Simulation summary

Q: What does DFT (r2SCAN) give for the point defect Ga_{Al} (4-fold site) in La2Pd4ZnAl3 [#21] (1 out of 9)?
A: The lattice constant a is 6.079 Å, the lattice constant b is 6.471 Å, the lattice constant c is 9.991 Å, the mean distance from the doped site to its 4 nearest neighbours is 2.587 Å and the change in volume per atom is -0.070 %.

Q: What does hybrid DFT (HSE06) give for the point defect H_{O} (site 1 of 4) in monoclinic lanthanum vanadate (1 out of 16)?
A: The lattice constant a is 6.755 Å, the lattice constant b is 7.230 Å, the lattice constant c is 8.452 Å, the mean distance from the doped site to its nearest neighbour is 1.687 Å and the change in volume per atom is -0.277 %.

Task: estimate the DFT (PBEsol) result for the point defect Pb_{Ge} in D019 Fe3Ge [#194] (Pb doping level: 16.7%).
Answer: lattice constant a 5.120 Å, lattice constant c 4.187 Å, mean distance from the doped site to its 12 nearest neighbours 2.648 Å and change in volume per atom 3.728 %

Experiment gives BaHOBr (Pnma) a = 7.596, b = 4.388, c = 10.302 Å (295 K, neutron powder diffraction, on the paper's own axes).
Task: estimate the DFT (r2SCAN) result for BaHOBr [#62].
Answer: lattice constant a 7.606 Å, lattice constant b 4.392 Å, lattice constant c 10.51 Å, density 4.433 g/cm³, mean distance to the nearest neighbour 1.867 Å and shortest distance between two atoms 0.963 Å